DFT results

| Compound | Symmetry | Method | Remark | Result | expt. |
|---|---|---|---|---|---|
| Fe4O5 | Cmcm, no. 63 | HSE06 hybrid DFT | - | μ_spin(Fe) 3.89 μ_B; μ_spin(O) 0.20 μ_B | - |
| Heusler Fe2MnSi | - | LAK | - | μ_spin(Fe) 3.03 μ_B; μ_spin(Mn) 3.47 μ_B | ordered moment 2.3 μB (L2_1 full Heusler, for Mn, neutron diffraction) |
| LiFePO4 | Pnma | B3LYP | - | μ_spin(Fe) 3.44 μ_B | ordered moment 3.93 μB (olivine, single crystal, for Fe, 10 K, single-crystal neutron diffraction) |
| lanthanum orthoferrite (LaFeO3) | - | r2SCAN meta-GGA | - | μ_spin(Fe) 3.80 μ_B | ordered moment 4.6 μB (for Fe) |
| CuFeSe2 | P-42m | OFR2 | - | μ_spin(Fe) 2.77 μ_B | - |
| calcite-type FeBO3 | R-3c | r²SCANh | - | μ_spin(Fe) 4.05 μ_B | ordered moment 4.7 μB (for Fe, at 77 K) |
| L12 Fe3Pt | - | r²SCANh | - | μ_spin(Fe) 3.27 μ_B; μ_spin(Pt) 0.34 μ_B | ordered moment 2.7 μB (for Fe), ordered moment 0.5 μB (Cu3Au type, for Pt, 4.2 K, atomically ordered) |
| mullite-type Bi2Fe4O9 | - | AM05 | - | μ_spin(Fe) 3.39 μ_B; μ_spin(O) 0.33 μ_B | ordered moment 3.73 μB (single crystal, for Fe, 15 K, single-crystal neutron diffraction) |
| Fe2MnGa | Fm-3m, no. 225 | MS2 | - | μ_spin(Fe) 1.22 μ_B; μ_spin(Mn) 2.11 μ_B | - |
| jamesonite Pb4FeSb6S14 | - | MS2 | - | μ_spin(Fe) 0.00 μ_B | - |
| spinel FeV2O4 | - | DFT (PBE) | - | μ_spin(Fe) 3.11 μ_B; μ_spin(V) 1.49 μ_B | ordered moment 0.85 μB (spinel, for V) |
| Fe2CoGa | F-43m | revPBE | - | μ_spin(Fe) 2.60 μ_B; μ_spin(Co) 1.23 μ_B | - |
| orthorhombic NdFeO3 | - | B3LYP | 4f moments left out | μ_spin(Fe) 3.92 μ_B | ordered moment 4.57 μB (for Fe, 43 K) |
| Tb3Fe5O12 | Ia-3d | PBE+U | 4f moments left out | μ_spin(Fe) 3.88 μ_B | - |
| Fe2SiO4 olivine | - | DFT (PBE) | - | μ_spin(Fe) 3.35 μ_B | ordered moment 4 μB (for Fe, 4.2 K, Fe II site) |
| CaFeSi2O6 | C2/c | r²SCAN0 | - | μ_spin(Fe) 3.52 μ_B | - |